In the lab, CaCO3 (R-3c) shows a volume of 12.22 Å³/atom (diffraction).
Q: What does r²SCAN give for calcite CaCO$_3$?
A: The volume is 12 Å^3/atom.